First-principles data

[HSE] Hf2PdGe2 [P4/mbm], (100) surface, 9.8 Å film: calculated band gap E_g = 0.00 eV
[mBEEF] ZrW₂O₈ [P3̄m1, trigonal], sheet, 2-layer-thick film: calculated band gap E_g = 3.79 eV; vs lab value: bulk ZrW2O8 (P213): optical gap 4.0 eV (at an unstated temperature)
[HSE] Y2VAsO8 [I-4m2], (100) surface, 7.1 Å film: calculated band gap E_g = 5.14 eV
[HSE] ordered Ge₀.₂₅Si₀.₇₅ [I4̄2d, tetragonal]: calculated band gap E_g = 1.09 eV
[HISS] RuIrCu [P4/nmm], (101) surface, 10.4 Å film: calculated band gap E_g = 0.00 eV
[TASK] ordered SnPtS₀.₅Se₃.₅ [Cm, monoclinic], sheet, 2-layer-thick film: calculated band gap E_g = 1.41 eV
[GGA-PBEsol] MoO₂, (111) film, ~8 Å thick, outermost O replaced by Se: calculated band gap E_g = 0.00 eV
[HSE] ordered Rb₁.₅Li₀.₅AgSb [Pm, monoclinic]: calculated band gap E_g = 1.36 eV
[HSE12s] PtPd2Cu [Cmcm]: calculated band gap E_g = 0.00 eV
[HSE] Ni₄Zn(101̄1) [R3̄m, rhombohedral], 4.3 Å thick film: calculated band gap E_g = 0.00 eV
[r²SCAN] RuRh₈(100) [I4/mmm, tetragonal], 16.0 Å thick film: calculated band gap E_g = 0.00 eV
[HSE] Ir₂NiGe₄, (001) film, about 11 Å thick, orientation given in the ordered crystal's axes, with ruthenium in place of the outermost iridium: calculated band gap E_g = 0.00 eV
[optB86b-vdW] VSiGe [P3₁12, trigonal]: calculated band gap E_g = 0.00 eV
[GGA-PBEsol] TaV3Cr2Co2 [I4mm]: calculated band gap E_g = 0.00 eV
[rVV10] MgTeMoO₆ [P2₁2₁2, orthorhombic]: calculated band gap E_g = 2.93 eV
[HSE] KRbSn₂S₃ [R3̄m, rhombohedral]: calculated band gap E_g = 1.14 eV
[HSE12s] K2MgH4 [I4/mmm]: calculated band gap E_g = 4.51 eV
[mBJ] HfTiSnS6 [Cm]: calculated band gap E_g = 1.33 eV
[HSE] Mo2As2P [Cm]: calculated band gap E_g = 0.00 eV
[r²SCAN] SrSbO2Cl [P21/m], (110) surface, 10.5 Å film: calculated band gap E_g = 3.61 eV
[GGA-PBEsol] Rh₂InP(100) [Pmmn, orthorhombic], 5.3 Å thick film: calculated band gap E_g = 0.00 eV
[HSE] Y₂Ag [P6̄2m, hexagonal]: calculated band gap E_g = 0.00 eV
[r²SCAN] Sc3BiTe2 [Immm], (001) surface, 12.4 Å film: calculated band gap E_g = 0.00 eV
[HSE] Sc2IrCoGa4 [Amm2], (010) surface, 4.1 Å film: calculated band gap E_g = 0.00 eV